When CaCo2SiSb (I4mm, No. 107) (+1.2% biaxial strain in the (001) plane) is calculated with optB88-vdW, the average DOS within approximately ±0.2 eV of the Fermi level is 0.712 states/eV per atom.

We ran DFT (LDA) on Ag2HgGeS3Te (Cm) and found that its formation energy is -0.2 eV/atom.

When Hf2V3Co (R-3m, No. 166) (+2% uniaxial strain along [11-20]) is calculated with DFT-PBEsol, the average DOS within approximately ±0.2 eV of the Fermi level is 0.814 states/eV per atom, the strain energy per atom is 2.867 meV per atom and the σ (uniaxial, tension positive) is 3.147 GPa.

We ran PET-OMat-S (machine-learned potential) on CsLuSe2 (P-3m1) and found that its formation energy is -1.7 eV/atom.

We ran DFT-PBEsol on In2Al3As3Sb2 (Imm2) and found that its cell volume per atom is 27 Å³/atom.

We ran DFT-PBEsol on NbNi4 (I4/m, No. 87) and found that its formation energy is -0.2 eV/atom.

When Ta2NbMo5 (C2/m, No. 12) is calculated with DFT-r2SCAN, the cell volume per atom is 16 Å³/atom.

We ran vdW-DF-C09 on La2PdSn (P4/mmm, No. 123) (remark: doubtful: it includes the strain energy of another functional's geometry) and found that its E_mix (ref. Pd3Sn and La3Sn, both Pm-3m) is -137.4 meV per atom.

We ran DFT-HSE06 on Hf3ON (R3m) (on the lattice of Hf3CN) and found that its calculated band gap is 0.0 eV.

When rock-salt InAs (+1% biaxial strain in the (001) plane) is calculated with HISS, the calculated band gap is 0.0 eV. When unstrained InAs (F-43m) is measured, the band gap is 0.35 eV (298 K).

We ran rev-vdW-DF2 on Mo2RhCo (Pmmm, No. 47) and found that its average DOS within approximately ±0.2 eV of the Fermi level is 0.648 states/eV per atom and its ⟨vF⟩ is 4.719 10⁵ m/s.

We ran DFT-r2SCAN on AuCu6Zn (P4/mmm, No. 123) (on the lattice of NiCu6Zn) and found that its average DOS within approximately ±0.2 eV of the Fermi level is 0.238 states/eV per atom.

When Ir4P4Te3S (R3) (+3% biaxial strain in the (0001) plane) is calculated with DFT-r2SCAN, the lowest optical phonon frequency at Γ (imaginary shown as negative) is 93.84 cm-1.

We ran DFT-HSE06 on MgYScPt2 (F222, No. 22) and found that its average DOS within approximately ±0.4 eV of the Fermi level is 0.535 states/eV per atom.

When AuZn (Pmma, No. 51) is calculated with r²SCAN+rVV10, the average DOS within approximately ±0.4 eV of the Fermi level is 0.220 states/eV per atom.

We ran DFT-PBEsol on Sc3AgZn3Si2 (P-62m, No. 189) and found that its cell volume per atom is 17 Å³/atom.

When ScAg2Al3 (P6/mmm, No. 191) is calculated with AM05, the average DOS within approximately ±0.2 eV of the Fermi level is 0.292 states/eV per atom.

We ran DFT-HSE06 on Nb2V3Zn (Amm2, No. 38) and found that its average DOS within approximately ±0.4 eV of the Fermi level is 0.672 states/eV per atom, its highest phonon frequency at q = 0 for the cell used in the calculation is 330.6 cm-1 and its E_mix (ref. V5Zn and Nb5Zn, both Cmmm) is 25.96 meV per atom.

We ran r²SCAN+D3(BJ) on Au2BrI (P4_2cm, No. 101) and found that its unit-cell parameter a is 4.241 Å, its lattice constant c is 13.29 Å, its density ρ is 8.346 g/cm³ and its average nearest-neighbor distance is 2.524 Å.

We ran rev-vdW-DF2 on HgSn2ZnTe4 (C2/m, No. 12) and found that its average DOS within approximately ±0.2 eV of the Fermi level is 0.385 states/eV per atom.

When Ta4Pt (Fmmm, No. 69) is calculated with MS-PBEl, the average DOS within approximately ±0.2 eV of the Fermi level is 1.030 states/eV per atom.

When NbAsS (Immm, No. 71) is calculated with DFT (LDA), the average DOS within approximately ±0.2 eV of the Fermi level is 0.719 states/eV per atom.

When MgCa3O4 (P-43m, No. 215) (on the lattice of MgCd3O4) is calculated with DFT-HSE06 (remark: without LO-TO splitting), the highest-frequency Γ mode without LO–TO splitting is 522 cm-1.

When LuIrCoIn (F-43m, No. 216) is calculated with DFT-HSE06, the lowest optical phonon frequency at Γ (imaginary shown as negative) is 152.4 cm-1.

When AgInS2O8 (C2/m) is calculated with DFT-PBEsol, the cell volume per atom is 14 Å³/atom.

We ran DFT-PBEsol on ZrNbCN (Pmma, No. 51) and found that its average DOS within approximately ±0.2 eV of the Fermi level is 0.237 states/eV per atom, its shear modulus (VRH average) is 158.6 GPa, its VRH Young's modulus is 401.2 GPa, its ν_VRH is 0.265, its vL (polycrystal) is 8.053 km/s and its shear sound speed (polycrystalline) is 4.553 km/s.

We ran DFT-r2SCAN on MgZn4O5 (R3m, No. 160) and found that its calculated lowest direct bandgap is 1.452 eV. When Zn0.8Mg0.2O (alloy, Fm-3m) is measured, the smallest direct gap is 4.73 eV (film, abstract says band gap).

We ran DFT-PBEsol on PbSe2 (I4/mcm, No. 140) and found that its formation energy is -0.3 eV/atom.

We ran optB88-vdW on SrAl2Zn2Ga2 (R-3m) (remark: doubtful: it includes the strain energy of another functional's geometry) and found that its formation energy is -0.2 eV/atom.

When BeCdGeS3O (P1) is calculated with DFT-HSE06, the electron effective mass is 0.26 m_0.

When As4Te3SeCl4 (P1) is calculated with r²SCAN+D3(BJ), the calculated band gap is 0.9 eV.

We ran DFT (LDA) on Fe5Ni (P4/mmm, No. 123) (-3% uniaxial strain along [001]) (remark: not the ground state) and found that its magnetic moment per atom is 2.2 μ_B/atom.